Simulation summary

| Compound | Space group | System | measured | Method | Remark | Result |
|---|---|---|---|---|---|---|
| RhNiAgCl<sub>6</sub> | P-31m, no. 162 | - | - | PBEsol+SOC | - | largest local spin magnetic moment μ<sub>spin</sub> 1.400 μB; largest orbital moment magnitude on any atom 0.132 μB |
| ZrVS<sub>2</sub>Se<sub>2</sub> | P-3m1, no. 164 | at 3 GPa | - | DFT-LDA | - | largest local spin magnetic moment μ<sub>spin</sub> 0.655 μB |
| K<sub>2</sub>SI<sub>3</sub>Br<sub>3</sub> | Fmm2, no. 42 | (001) in-plane biaxial strain of +1.6% | - | r2SCAN meta-GGA | - | energy difference ΔE with respect to the unstrained lattice 0.863 meV per atom; mean biaxial stress (tension positive) 0.251 GPa |
| ScRh2CuB | P4/mmm | - | - | PET-OMat-S (machine-learned potential) | - | incompressibility 169 GPa |
| FeBaSbO<sub>6</sub> | P312, no. 149 | - | - | DFT (PBEsol) | - | CBM effective mass 1.01 m0 |
| SbBr<sub>3</sub> (antimony(III) bromide) | P-31m, no. 162 | - | - | rVV10 | - | C33 21.66 GPa; C44 5.20 GPa; ν<sub>H</sub> 0.296 |
| IrGe<sub>2</sub> | C2/m, no. 12 | - | - | TM | doubtful: it includes the strain energy of another functional's geometry | formation energy from the elements -0.31 eV per atom |
| Cu<sub>10</sub>PtNi<sub>5</sub> | Cmmm, no. 65 | - | - | TM | doubtful | density of electronic states g(E) within roughly 0.4 eV on either side of the Fermi level 1.054 states/eV per atom |
| UO<sub>3</sub> (uranyl oxide) | P2<sub>1</sub>2<sub>1</sub>2<sub>1</sub>, no. 19 | - | a = 5.224 Å (X-ray diffraction, on the paper's own axes), density = 8.85 g/cm³ (η, X-ray) | HSE06 hybrid DFT | - | a-axis length 5.262 Å; unit-cell parameter b 5.507 Å; cell length c 7.590 Å; calculated density 8.637 g/cc; nearest-neighbor distance averaged over all atoms 1.892 Å; smallest separation between any uranium atom and another atom 1.786 Å |
| Nb<sub>3</sub>WC<sub>2</sub>N<sub>2</sub> | P3m1, no. 156 | - | - | DFT (PBEsol) | - | C33 831.2 GPa; C44 190.2 GPa; ν<sub>H</sub> 0.243; isotropic aggregate V<sub>P</sub> 7.838 km s⁻¹; isotropic aggregate V<sub>S</sub> 4.566 km s⁻¹; elastic Debye temperature θ<sub>D</sub> 683.7 K |
| W<sub>2</sub>HfS<sub>8</sub> | P-3m1, no. 164 | - | - | rev-vdW-DF2 | - | formation energy from the elements -0.60 eV per atom |
| double perovskite barium zinc tungstate | - | - | volume = 13.37 Å³/atom (diffraction) | r2SCAN meta-GGA | - | cell volume per atom 13.5 Å3/atom |
| Al<sub>3</sub>CuCo<sub>2</sub> | P3m1, no. 156 | - | - | SevenNet-0 (machine-learned potential) | - | incompressibility 114 GPa |
| Al<sub>6</sub>Cu<sub>3</sub>Pt | P3m1, no. 156 | - | - | WC | - | density of electronic states g(E) within roughly 0.2 eV on either side of the Fermi level 0.285 states/eV per atom |
| Ga<sub>2</sub>NiRu<sub>3</sub> | P-3m1, no. 164 | - | - | PET-OMat-S (machine-learned potential) | - | formation energy from the elements -0.11 eV per atom |
| LiO<sub>2</sub>Cl | P4<sub>2</sub>/ncm, no. 138 | - | - | RS-DDH | - | computed lowest direct band-gap energy E<sub>dir</sub> 6.123 eV |